1. Co₂TaNb₅S₁₂ in P321: LAK electronic density of states near the Fermi level (within about 0.4 eV) 0.309 states/eV per atom
2. face-centered cubic hafnium, (110) surface plane, 9.4 Å slab: rSCAN calculated VBM–CBM gap 0.00 eV [experiment: bulk Hf (P63/mmc): band gap 0 eV (a metal, no gap)]
3. WC-type niobium nitride: DFT (PBE) unit-cell edge length a 2.960 Å, lattice constant c 2.881 Å, ρ 8.119 g/cc, mean nearest-neighbour distance 2.235 Å, min. internuclear distance 2.235 Å [experiment: a = 2.95, c = 2.772 Å (WC type, N-deficient, NbN0.80-NbN0.90); NbN (hexagonal): density 8.43 g/cm³]
4. SrCo₂As₂ in I4/mmm, (101) surface plane, 3.7 Å slab: DFT (PBEsol) electronic density of states near the Fermi level (within about 0.2 eV) 0.862 states/eV per atom, near-EF spin polarization -64.69 %, largest local spin magnetic moment μ_spin 0.828 μB
5. MgCdZnO₃ in P3m1, neutral Cd on the Mg site (Cd_Mg), 24 atoms per supercell: DFT (PBE) calculated largest energy gap near the Fermi level 0.293 eV, calculated E_gap (HOMO-LUMO) 0.293 eV
6. Th₂AsP in P4/mmm: DFT-LDA V/N 22.3 Å³ per atom
7. Mg₃Zn₂O₅ in I4/mmm, Cd replacing Mg (Cd_Mg) (site 1 of 2), 1 in every 15 substituted: DFT-LDA (remark: doubtful: it includes the strain energy of another functional's geometry) substitution energy 4.25 eV
8. B1 potassium chloride: HSE06 hybrid DFT calculated minimum direct energy gap 6.657 eV [experiment: band gap 8.7 eV (single crystal, direct)]
9. rhodium monoboride (RhB) in P6₃/mmc, (101̄0) surface plane, 11.6 Å slab: DFT (PBE) electronic density of states near the Fermi level (within about 0.2 eV) 0.195 states/eV per atom
10. ZrAg in R3̄m, neutral missing Zr atom (v_Zr), 32 atoms per supercell: r2SCAN meta-GGA electronic density of states near the Fermi level (within about 0.4 eV) 0.831 states/eV per atom
11. MgCd₃Te₄ in P3m1, neutral missing Te atom (v_Te) (site 2 of 4), supercell size: 32 atoms, reference: pure elements: rVV10 (remark: doubtful: it includes the strain energy of another functional's geometry) E_f 2.40 eV
12. Bi₂InSbTe₆ in Pm, atomically thin sheet, 1-layer slab: PBE+D3(BJ) mean nearest-neighbour distance 3.015 Å, thickness between the outermost atoms 7.460 Å, unit-cell edge length a 4.297 Å, b-axis lattice constant 7.387 Å